With r2SCAN+rVV10, we obtain for KSc₃Se₄ (space group P6₃/mmc, #194) a volume of 23 A^3/atom. Calculations on ZrNbCF (space group R3m) with r²SCAN yield a volume of 17 A^3/atom. With r2SCAN+rVV10, we obtain for Ba3V2O8 (space group R-3m) a volume of 16 A^3/atom. Measurements on it find a volume of 15.79 Å³/atom (diffraction). With r²SCAN, we obtain for RbPd3O6 (space group C2/m) a volume of 17 A^3/atom.